{"compound": "B2 TiRh", "space_group": "Pm-3m", "method": "CHGNet 0.3.0 (machine-learned potential)", "volume [Å³ per atom]": 15.0, "expt.": "TiRh (P4/mmm): volume 14.95 Å³/atom (diffraction)"}